compound	symmetry	case	method	remark	result	experimental value
zinc blende SnGe	-	-	DFT-LDA	-	average volume per atom 27.6 A^3/atom	-
Si-XII	-	-	DFT (r2SCAN)	doubtful: it includes the strain energy of another functional's geometry	total energy with respect to the diamond structure 196.3 meV atom⁻¹	-
Y2TiSiO7	Cm	-	r²SCAN+rVV10	-	average volume per atom 13.7 A^3/atom	-
In3AlP4	Cm	-2.4% uniaxial strain along [001]	CHGNet 0.3.0 (machine-learned potential)	-	energy difference ΔE with respect to the unstrained lattice 1.334 meV atom⁻¹; uniaxial stress (tension positive) -0.754 GPa	-
AuSe	Fm-3m	-	PBE+D3(BJ)	-	volumetric mass density 11.41 g/cm3; mean nearest-neighbour distance 2.718 Å; a 5.435 Å; smallest separation between any gold atom and another atom 2.718 Å	-
HfNbC2	P4/mmm	-	DFT (PBE)	-	average volume per atom 11.9 A^3/atom	-
BaSi	Cmcm	-	DFT (PBEsol)	-	lowest optical phonon frequency at Γ (imaginary shown as negative) 74.09 cm⁻¹	-
MgZnBr4	P2/m	on the lattice of MgZnCl4	HSE06@PBE	-	calculated electronic band gap 4.46 eV	-
Ca2ScVO6	P21/c	-	DFT (PBE)	-	average of the 4 shortest interatomic distances from the Sc site 2.033 Å	-
GaInBN3	P3m1	-	DFT (PBE)	-	average volume per atom 11.2 A^3/atom	-
Sb2Te3	-	isolated sheet, +1.6% uniaxial strain along a shortest lattice vector	DFT (PBE)	-	energy difference ΔE with respect to the unstrained lattice 1.351 meV atom⁻¹; in-plane uniaxial stress (+ tensile, − compressive) 0.856 N/m	-
WSSe	P-3m1	-	hybrid DFT (HSE06)	-	calculated direct gap Eg,dir 2.244 eV	WSSe (alloy, P63/mmc): optical gap 1.77 eV (1 layer, micro-photoluminescence peak)
Ge2ZrSiO6	Amm2	-	DFT (PBE)	-	average volume per atom 13.2 A^3/atom	-
Y2HfTiO7	Cm	-	PET-OMAD-S (machine-learned potential)	-	average volume per atom 15.3 A^3/atom	-
TiTa2CN2	P-6m2	-	PET-OMat-S (machine-learned potential)	-	formation enthalpy -1.02 eV per atom	-
LiCdCrF6	P-31c	-	PBE+U	-	a 5.193 Å; c-axis length 9.723 Å	a = 5.08, c = 9.495 Å (powder X-ray diffraction)
W2MoO9	Cmmm	-3% biaxial strain in the (001) plane	DFT (PBEsol)	-	maximum distance from W to its first-shell neighbors 1.908 Å; out-of-plane strain ε⊥ for the (001) orientation 0.346 %	-
WMo3Te8	Pmm2	+1.6% biaxial strain in the (010) plane, other dimensions held	r²SCAN+rVV10	-	calculated electronic band gap 0.81 eV	-
SnO2	P42/mnm	on the lattice of PbO2	PET-MAD-S 1.6 (machine-learned potential)	-	lowest optical phonon frequency at Γ (imaginary shown as negative) 132.3 cm⁻¹	-
HfTiTaN3	P3m1	-	SevenNet-l3i5 (machine-learned potential)	without LO-TO splitting	highest Γ-point phonon frequency 499 cm⁻¹	-
Na2MgSe2	Ibam	+1.2% uniaxial strain along [001]	DFT-LDA	-	average electron effective mass 0.20 m_e	-
Ga2SeS	P3m1	-4.5% biaxial strain in the (0001) plane, other dimensions held	r²SCAN+rVV10	-	average electron effective mass 0.44 m_e	-
LaSb5O12	R-3m	+0.5% biaxial strain in the (0001) plane	PET-OMat-S (machine-learned potential)	-	average volume per atom 14.7 A^3/atom	unstrained LaSb5O12 (R-3m): volume 13.96 Å³/atom (293 K, diffraction)
InGaAs2	Cm	-	DFT (PBE)	-	a 21.97 Å; length of lattice vector b 4.224 Å; c-axis length 7.317 Å; volumetric mass density 5.204 g/cm3; mean nearest-neighbour distance 2.537 Å; angle between the a and c axes of the conventional cell 109.5 degrees	-
pyrochlore Pb2Nb2O7	-	-2.4% biaxial strain in the (001) plane	DFT (PBEsol)	doubtful	directional harmonic mean hole mass ⟨1/mh*⟩⁻¹ 1.412 m_e	-
WCrO6	Fm-3m	on the lattice of WMoO6	DFT (PBE)	-	net magnetization 0.03 μB per atom	-
GeBiGa3Te7	P3m1	-	LAK	doubtful: it includes the strain energy of another functional's geometry	formation enthalpy -0.06 eV per atom	-
InPS2Te2	C2	-3% biaxial strain in the (001) plane, other dimensions held	r²SCAN+D3(BJ)	doubtful	directional harmonic mean hole mass ⟨1/mh*⟩⁻¹ 0.325 m_e	-
Fe7Co	Im-3m	-	DFT (PBEsol)	-	net magnetization 2.20 μB per atom	-
cubic perovskite CsPbBr3	-	at 0.5 GPa	GW (G0W0 from PBE)	-	calculated direct gap Eg,dir 2.616 eV	-
spinel MnIn2O4	-	-0.75% biaxial strain in the (001) plane	PET-OMat-S (machine-learned potential)	-	lowest optical phonon frequency at Γ (imaginary shown as negative) 78.66 cm⁻¹	-
PtP2	C2/c	-	DFT (PBE)	-	average volume per atom 17.2 A^3/atom	PtP2 (Pa-3): volume 15.40 Å³/atom (diffraction)